1. Pt2Si3 [P63/mmc], under biaxial strain of -2.25% in the (0001) plane: PBE (remark: without LO-TO splitting) highest phonon wavenumber at q = 0 (without LO–TO splitting) 356 cm⁻¹
2. PbLi4N2 [I41/amd]: MACE-MPA-0 (machine-learned potential) (remark: without LO-TO splitting) highest phonon wavenumber at q = 0 (without LO–TO splitting) 751 cm⁻¹
3. AlCuSiSe4 [I-4], (001) plane strained biaxially by +3%, remaining dimensions unchanged: PBE (remark: without LO-TO splitting) highest phonon wavenumber at q = 0 (without LO–TO splitting) 377 cm⁻¹
4. t-tellurium: PBEsol+D3(BJ) (remark: without LO-TO splitting) highest phonon wavenumber at q = 0 (without LO–TO splitting) 128 cm⁻¹; vs observed: highest zone-centre phonon 142 cm⁻¹ (crystalline tellurium, Raman scattering)
5. Sr2NiReO6 [Fm-3m]: SevenNet-l3i5 (machine-learned potential) (remark: without LO-TO splitting) highest phonon wavenumber at q = 0 (without LO–TO splitting) 808 cm⁻¹
6. Al2GaN2As [Imm2]: MACE-MPA-0 (machine-learned potential) (remark: without LO-TO splitting) highest phonon wavenumber at q = 0 (without LO–TO splitting) 560 cm⁻¹
7. GaScN2 [R-3m], under biaxial strain of +1% in the (10-10) plane: PBE (remark: without LO-TO splitting) highest phonon wavenumber at q = 0 (without LO–TO splitting) 612 cm⁻¹
8. lanthanum orthoniobate [P-4m2]: PET-OMAD-S (machine-learned potential) (remark: without LO-TO splitting) highest phonon wavenumber at q = 0 (without LO–TO splitting) 609 cm⁻¹; vs observed: LaNbO4 (monoclinic fergusonite, C2/c): highest zone-centre phonon 803.4 cm⁻¹ (powder, 300 K, Raman spectroscopy)